Calculated properties

HfTa2Ge4Si2 (space group P2) | LDA (VWN) (remark: doubtful: it includes the strain energy of another functional's geometry) | E_mix (ref. Ta3Ge4Si2 and Hf3Ge4Si2, both C222): -14.37 meV atom⁻¹
WMoGeSi3 (space group P4mm) | DFT-LDA | lattice parameter a: 3.207 angstrom | c-axis length: 7.869 angstrom
ordered AlSb0.5P0.5 (11-20) (space group R3m), 8.2 Å film | GGA-PBEsol | electron affinity (EA): 4.33 eV
ordered Hf0.5Zr0.5O2 (space group I4_1/a), neutral oxygen vacancy defect, 24-atom cell, from the pure elements | SevenNet-l3i5+D3(BJ) (machine-learned potential) | formation energy E_f: 6.17 eV
ThRu2B2 (space group Fddd), (001) surface, 7.5 Å film | r2SCAN+SOC (remark: doubtful: it includes the strain energy of another functional's geometry) | surface energy σ: 2.31 J/m²
NaCl-type ScBi (001), 14.9 Å film | MS2 | E_vac − EF: 4.15 eV
HfTa2NbC4 (space group I4/mmm), neutral niobium antisite on the tantalum site, 32-atom cell | GGA-PBEsol | density of electronic states g(E) within roughly 0.4 eV on either side of the Fermi level: 0.293 states/eV per atom
Fe2N (space group Pbcn), (001) surface, 7.1 Å film | GGA-PBEsol | magnetic moment: 1.20 μB per atom
TaW2N3 (10-10) (space group P-62c), 13.0 Å film | GGA-PBE | mean nearest-neighbour distance: 2.164 angstrom | slab thickness d between the centres of the outermost atoms: 11.46 angstrom | smallest interatomic separation: 2.090 angstrom
TiTaSi4 (space group Amm2), neutral titanium vacancy defect, 30-atom cell | r2SCAN+rVV10 | density of electronic states g(E) within roughly 0.4 eV on either side of the Fermi level: 0.308 states/eV per atom
ZnSc2O4 (space group Fd-3m) | r2SCAN+D3(BJ) | hole effective mass (harmonic mean over directions): 1.003 mₑ | Voigt–Reuss–Hill shear modulus: 80.32 GPa | E_Hill: 207.9 GPa | elastic modulus C11: 250.6 GPa | elastic modulus C12: 127.3 GPa | elastic modulus C44: 95.87 GPa
monoclinic ZrO2 (space group P21/c), (010) surface, 5.2 Å film | HSE06@PBE | VBM depth below vacuum: 5.07 eV
LuAlO3 (space group R-3c) | GGA-PBEsol | mass per unit volume: 8.533 g/cm³ | mean nearest-neighbour distance: 1.935 angstrom | lattice parameter a: 5.205 angstrom [experiment: LuAlO3 (perovskite, Pnma): density = 8.34 g/cm³ (single crystal)]
PdTe2 (space group Pa-3) | MACE-MPA-0 (machine-learned potential) | cell volume per atom: 25.1 Å3/atom [experiment: PdTe2 (P-3m1): volume = 23.90 Å³/atom (113 K, diffraction)]
TaNbN2 (space group Imm2) | r²SCAN | density of electronic states g(E) within roughly 0.4 eV on either side of the Fermi level: 0.068 states/eV per atom
ZnSnAsP (010) (space group Cc), 4.1 Å film | PET-MAD-S 1.6+D3(BJ) (machine-learned potential) | surface energy σ: 0.76 J/m²